Calculated properties

HSE06 predicts that orthorhombic Ta3NbRh4In2 in Amm2 (+1.6% (010) biaxial strain) has an average DOS within approximately ±0.2 eV of the Fermi level of 0.396 states/eV per atom, a ΔE vs. the undeformed cell of 7.334 meV per atom and an average in-plane stress (σ_xx + σ_yy)/2 (tensile > 0) of 4.199 GPa.
HSE06 gives cubic MnTiF6 (manganese fluorotitanate) in Fm-3m a net magnetic moment μ of 0.62 μB per atom.
r²SCAN predicts that hexagonal SrPtO3 in P63mc has a lowest zone-centre optic mode frequency (negative when imaginary) of -133.9 cm^-1.
PBEsol gives Mg2GeO4 in I-42m an E_form of -2.29 eV/atom.
PBEsol predicts that hexagonal V2CPb in P63/mmc has a C33 of 224.7 GPa, a C44 of 67.27 GPa, a ν_H of 0.279, a polycrystalline longitudinal elastic wave velocity v_l of 4.979 km/s, a polycrystalline transverse sound velocity of 2.755 km/s and a Debye temperature from elastic constants of 379.7 K.
r²SCAN gives orthorhombic YAuSSe in Cmm2 a volume per atom of 22.9 Å³/atom.
TASK predicts that MgCuAl4 in C2/m (on the lattice of MgAgAl4) has a calculated band gap E_g of 0.00 eV.
PBEsol predicts that wurtz-stannite MgCu2SiS4 (+0.5% (001) biaxial strain) (remark: without LO-TO splitting) has a highest-frequency Γ mode without LO–TO splitting of 507 cm^-1.
HSE06 predicts that tetragonal ordered Sr0.25Ca0.75S in P4/mmm (uniaxial [110] strain of -1.5%) has a lowest zone-centre optic mode frequency (negative when imaginary) of 74.23 cm^-1.
rVV10 gives hexagonal WNbS4 in P-6m2 a calculated band gap E_g of 0.00 eV.
PBEsol gives rhombohedral ordered ZnSe0.2Te0.8 in R3m a harmonic mean of the directional hole effective masses of 0.191 m₀, a shear modulus (VRH average) of 24.70 GPa, a Hill Young's modulus E_H of 64.05 GPa, a C11 of 90.62 GPa and a C12 of 35.72 GPa.
BEEF-vdW predicts that tetragonal hafnium dioxide (-3.6% (001) biaxial strain, out-of-plane dimension fixed) has a calculated smallest direct gap of 4.898 eV. As measured, unstrained HfO2 (monoclinic, P21/c) has a smallest direct gap of 5.61 eV (powder, 300 K, diffuse reflectance).